Cs5P5Se12 [P-4]
functional: revPBE+D3
cell volume per atom: 32.6 Å3/atom
experiment: volume 33.46 Å³/atom (292 K, diffraction)

δ-tantalum mononitride
functional: PBE+D3
cell volume per atom: 10.5 Å3/atom
experiment: TaN (P6/mmm): volume 11.31 Å³/atom (diffraction)

trirutile-type magnesium ditantalate
functional: RPBE
cell volume per atom: 12.0 Å3/atom
experiment: volume 11.38 Å³/atom (diffraction)

K3Cu3Th2S7 [Cmcm]
functional: rev-vdW-DF2
cell volume per atom: 23.2 Å3/atom
experiment: K3Cu3Th2S7 (Pbcn): volume 23.32 Å³/atom (273 K, diffraction)

rock-salt ScN [Fm-3m]
functional: LDA
cell volume per atom: 10.8 Å3/atom
experiment: volume 11.46 Å³/atom (diffraction)

cubic boron monophosphide
functional: SCAN
cell volume per atom: 11.6 Å3/atom
experiment: volume 11.77 Å³/atom (diffraction)

A15 V3Ir [Pm-3n]
functional: B3LYP
cell volume per atom: 13.7 Å3/atom
experiment: volume 13.70 Å³/atom (diffraction)

rock-salt thulium(II) telluride, 4f electrons in the valence
functional: B3LYP
cell volume per atom: 34.6 Å3/atom
experiment: volume 27.57 Å³/atom (diffraction)

sodium triborate [P21/c]
functional: PET-MAD (a learned potential that was trained on r²SCAN), at its own relaxed structure and not DFT's
cell volume per atom: 11.0 Å3/atom
experiment: volume 11.12 Å³/atom (diffraction)

magnesia
functional: PET-OMat (a learned potential that was trained on PBE), at its own relaxed structure and not DFT's
cell volume per atom: 9.6 Å3/atom
experiment: volume 9.34 Å³/atom (diffraction)

KCN [Pmmn]
functional: vdW-DF2
cell volume per atom: 22.9 Å3/atom

rock-salt cerium monosulfide
functional: revPBE
cell volume per atom: 23.6 Å3/atom
experiment: volume 24.11 Å³/atom (diffraction)